## AlAgCu (Imma)
r2SCAN results
density of states within about 0.2 eV of the Fermi energy: 0.245 states/eV per atom

## Mg2Zn3O5 (Imm2), -1.5% biaxial strain in the (001) plane
PET-OMAD-S (machine-learned potential) results
mean atomic volume: 11.8 Å3/atom

## MgCdW<sub>2</sub>O<sub>8</sub> (P2, No. 3), +3.6% uniaxial strain along [001]
PBE results
electron effective mass: 2.23 m₀

## Mn<sub>5</sub>FeSn<sub>2</sub> (Amm2, No. 38), -1.2% biaxial strain in the (010) plane
PBE results
a: 4.249 Å
b-axis length: 5.505 Å
c: 9.303 Å
mass density: 8.667 g/cc
mean nearest-neighbour (NN) spacing: 2.512 Å
distance from iron to the closest atom in its first coordination shell: 2.440 Å

## TiIrO4 (P21/c), -1.5% uniaxial strain along [001]
PBEsol+U results
mean atomic volume: 10.7 Å3/atom

## TiMn<sub>2</sub>B<sub>6</sub> (R-3m, No. 166)
r2SCAN results
net spin moment: 0.63 μB per atom

## Ag<sub>3</sub>CuAl<sub>8</sub> (C222, No. 21), -1.6% biaxial strain in the (001) plane
r2SCAN results
maximum first-shell bond length around silver: 2.795 Å
strain perpendicular to the (001) plane: 1.331 %

## GeSiN<sub>2</sub>O (P2<sub>1</sub>, No. 4)
GW (G0W0@PBE) results
calculated smallest direct gap: 5.739 eV

## CrNbMo<sub>2</sub>C<sub>2</sub> (P3m1, No. 156)
PET-OMat-S (machine-learned potential) results
bulk modulus B<sub>0</sub>: 235 GPa

## In2Ga2Se3Te (P3m1)
PET-OMat-S+D3(BJ) (machine-learned potential) results
remark: without LO-TO splitting
maximum zone-center phonon frequency (no LO-TO splitting): 254 cm⁻¹

## CoPd (R-3m, No. 166), +2% uniaxial strain along [0001]
MEAM (force field) results
mean atomic volume: 13.2 Å3/atom

## BaSrHf2O6 (Fm-3m)
MACE-MPA-0 (machine-learned potential) results
isotropic shear modulus μ (Hill approximation): 98.65 GPa
Young's modulus (Voigt–Reuss–Hill average): 246.1 GPa
C<sub>11</sub>: 316.9 GPa
C<sub>12</sub>: 84.76 GPa
C<sub>44</sub>: 88.49 GPa
VRH Poisson's ratio: 0.247

## Ni<sub>6</sub>As<sub>2</sub>P (P-6, No. 174), +0.75% biaxial strain in the (0001) plane
r2SCAN+rVV10 results
average in-plane stress (σ<sub>xx</sub> + σ<sub>yy</sub>)/2 (tensile > 0): 1.647 GPa

## PbCu2O2 (I41/amd)
MACE-MPA-0 (machine-learned potential) results
ΔH<sub>f</sub>: -0.76 eV per atom

## MgCdSnGeO<sub>6</sub> (R3, No. 146), -1.5% biaxial strain in the (0001) plane
r2SCAN results
a: 5.168 Å
c: 13.96 Å
mass density: 6.539 g/cc
mean nearest-neighbour (NN) spacing: 1.955 Å
distance from oxygen to the closest atom in its first coordination shell: 1.879 Å
maximum first-shell bond length around oxygen: 2.030 Å

## NiGaF<sub>5</sub> (Cmcm, No. 63)
r2SCAN results
largest atomic spin magnetic moment: 1.790 Bohr magnetons

## WMoS<sub>4</sub> (P-6m2, No. 187), +1.5% biaxial strain in the (0001) plane
PBE results
hole eff. mass (directional harmonic avg.): 0.623 m₀

## Ge<sub>2</sub>ZrTiO<sub>6</sub> (Pmm2, No. 25)
PBE results
remark: doubtful: it includes the strain energy of another functional's geometry
ΔH<sub>f</sub>: -2.20 eV per atom

## ZrSiC<sub>2</sub> (R3m, No. 160)
PBE results
electron effective mass: 0.48 m₀

## HfTi2NbSi8 (Amm2), +4.5% biaxial strain in the (001) plane, other dimensions held
LDA results
density of states within about 0.4 eV of the Fermi energy: 0.392 states/eV per atom

## hexagonal zinc monosulfide, started as wurtzite
PET-MAD-S 1.6 (machine-learned potential) results
mean atomic volume: 19.6 Å3/atom
experiment: volume 19.81 Å³/atom (diffraction)

## Cr<sub>3</sub>GaB<sub>4</sub> (Pmmm, No. 47)
PBEsol results
ΔH<sub>f</sub>: -0.40 eV per atom

## SiSn (Pmma, No. 51)
LDA results
bulk modulus B<sub>0</sub>: 63 GPa

## MnP-type iron(III) phosphide (Pnma, No. 62), +3% biaxial strain in the (001) plane
PET-OMat-S (machine-learned potential) results
mean atomic volume: 11.8 Å3/atom
experiment: unstrained FeP (Pnma): volume 11.80 Å³/atom (diffraction)

## BaCaFeNbO6 (F-43m)
PBE results
remark: not the ground state; doubtful
largest atomic spin magnetic moment: 3.788 Bohr magnetons

## MgLa<sub>2</sub>SiO<sub>6</sub> (P4/mmm, No. 123)
AM05 results
calculated smallest direct gap: 3.113 eV

## alpha-cristobalite-like carbon dioxide
r2SCAN results
isotropic shear modulus μ (Hill approximation): 149.0 GPa
Young's modulus (Voigt–Reuss–Hill average): 332.8 GPa
C<sub>11</sub>: 373.7 GPa
C<sub>12</sub>: 28.62 GPa
C<sub>13</sub>: 70.04 GPa
C<sub>33</sub>: 234.6 GPa
experiment: CO2 (solid, Pa-3): Young's modulus 13.12 GPa (80 K)

## TaSnS<sub>3</sub>Se (P3m1, No. 156)
PBE+D3(BJ) results
density of states within about 0.2 eV of the Fermi energy: 0.340 states/eV per atom

## barium monogermanide (Cmcm, No. 63), -1% uniaxial strain along [001]
PBEsol results
remark: doubtful
mean magnitude of the group velocity on the Fermi surface: 3.016 10⁵ m/s

## W<sub>2</sub>NbMoGe<sub>2</sub>Si<sub>6</sub> (Pm, No. 6), -1% biaxial strain in the (001) plane
PET-MAD-S 1.6 (machine-learned potential) results
strain energy per atom: 3.452 meV atom⁻¹
average in-plane stress (σ<sub>xx</sub> + σ<sub>yy</sub>)/2 (tensile > 0): -4.063 GPa

## open-framework Si (Si24) (Cmcm), +3% biaxial strain in the (100) plane
PBE results
mean atomic volume: 23.0 Å3/atom
experiment: unstrained Si (Fd-3m): volume 20.02 Å³/atom (300 K, diffraction)

## Ge<sub>3</sub>Si<sub>3</sub>N<sub>8</sub> (R3, No. 146), -0.75% uniaxial strain along [0001]
HSE06@PBE results
calculated band-gap energy: 4.62 eV